{"compound": "GeSi3", "space_group": "P-3m1", "method": "PBEsol", "remark": "without LO-TO splitting", "highest phonon wavenumber at q = 0 (without LO–TO splitting) [cm-1]": 491, "observed": "Si0.75Ge0.25 (diamond-type random alloy, Fd-3m): highest zone-centre phonon 502 cm⁻¹ (film, 300 K, Raman scattering)"}
{"compound": "Ni2Cu2Al", "space_group": "I4/mmm", "method": "PET-OMat-S (machine-learned potential)", "remark": "without LO-TO splitting", "highest phonon wavenumber at q = 0 (without LO–TO splitting) [cm-1]": 327}
{"compound": "Mn2P2Sr", "space_group": "P-3m1, no. 164", "system": "keeping the CaMn2P2 lattice", "method": "PET-OMat-S (machine-learned potential)", "remark": "without LO-TO splitting", "highest phonon wavenumber at q = 0 (without LO–TO splitting) [cm-1]": 412}
{"compound": "BrFr6ISe2", "space_group": "P-6m2, no. 187", "system": "(0001) plane strained biaxially by +2%", "method": "r2SCAN", "remark": "without LO-TO splitting", "highest phonon wavenumber at q = 0 (without LO–TO splitting) [cm-1]": 138}
{"compound": "Fe4PdTi", "space_group": "F-43m, no. 216", "system": "keeping the ZrFe4Pd lattice", "method": "PBEsol", "remark": "doubtful; without LO-TO splitting", "highest phonon wavenumber at q = 0 (without LO–TO splitting) [cm-1]": 369}
{"compound": "MoSi2Ti3", "space_group": "Cmmm, no. 65", "method": "r2SCAN", "remark": "without LO-TO splitting", "highest phonon wavenumber at q = 0 (without LO–TO splitting) [cm-1]": 378}
{"compound": "S6Sn3Te2Ti", "space_group": "P3m1, no. 156", "system": "uniaxially strained by -1.5% along [11-20]", "method": "rVV10", "remark": "without LO-TO splitting", "highest phonon wavenumber at q = 0 (without LO–TO splitting) [cm-1]": 326}
{"compound": "CrMo2S2Se4", "space_group": "P3m1, no. 156", "method": "r²SCAN+rVV10", "remark": "not the ground state; doubtful; without LO-TO splitting", "highest phonon wavenumber at q = 0 (without LO–TO splitting) [cm-1]": 466}